Within r²SCAN, Nb12AlSiSb2 (Fm-3) is found to have a calculated band gap of 0.00 eV.
Na2ZnI4 (sodium zinc iodide) (P21, No. 4) was studied in PBE, where its calculated band gap equals 3.14 eV.
Within GW (G0W0@r2SCAN), 2H-SiC is found to have a calculated band gap of 3.51 eV. In the lab, it shows a band gap of 3.3 eV (2H, indirect).
K2RhCl5·H2O (Pnma, No. 62) was studied in HSE06, where its calculated band gap equals 3.09 eV.
Hf8Pd7BeSn8 (F-43m) was studied in r²SCAN, where its calculated band gap equals 0.00 eV.
BaCu2O4 (I41/a) was studied in HSE06, where its calculated band gap equals 2.23 eV.
BiRbCl2F2 (Cmcm, No. 63) was studied in HSE06, where its calculated band gap equals 5.00 eV.
Within PBEsol, ZnO (zinc oxide) is found to have a calculated band gap of 0.71 eV. In the lab, it shows a band gap of 3.37 eV (powder, 10 K, photoluminescence).
PbGa2Br4 (lead gallium bromide) (Cmmm, No. 65) was studied in DD-RSH-CAM with spin-orbit coupling, where its calculated band gap equals 1.88 eV.
Within HSE06, CsTi2P3O10F4 (P2/c, No. 13) is found to have a calculated band gap of 4.66 eV.
Within HSE06, Pb2BO3F (Cm, No. 8) is found to have a calculated band gap of 4.58 eV.
Within DD-r2SCANH with spin-orbit coupling, KCu3Se2 (potassium copper selenide) (C2/m, No. 12) is found to have a calculated band gap of 1.11 eV.
Within r²SCAN, TiMoP2 (P-6m2) is found to have a calculated band gap of 0.00 eV.
Al2Ge2O7 (C2/m, No. 12) was studied in HSE06, where its calculated band gap equals 5.02 eV.
Within HSE06, PON (Pnma, No. 62) is found to have a calculated band gap of 5.36 eV.
Within HSE06, half-Heusler NaMgP (F-43m) is found to have a calculated band gap of 2.38 eV.
Within HSE06, SnCa3Ge2Te6 (Pm, No. 6) is found to have a calculated band gap of 1.07 eV.
Within HSE06, K3TlF4 (potassium thallium fluoride) (Pm-3m, No. 221) is found to have a calculated band gap of 4.63 eV.
Within HSE06, double perovskite WCdSr2O6 (P21/c, No. 14) is found to have a calculated band gap of 4.70 eV.
Within an optimally tuned hybrid with spin-orbit coupling, Sb3AsO6 (R-3m) is found to have a calculated band gap of 5.06 eV.
MgSiTe5 (I-4, No. 82) was studied in r2SCAN+rVV10, where its calculated band gap equals 1.43 eV.
Within HSE06, Cs3HgBr5 (cesium mercury bromide) (I4/mcm, No. 140) is found to have a calculated band gap of 3.55 eV.
Within GW (G0W0@r2SCAN), ScSbO3 (R-3, No. 148) is found to have a calculated band gap of 4.92 eV.
Mo4WAs2Se8 (Imm2, No. 44) was studied in r²SCAN, where its calculated band gap equals 1.01 eV.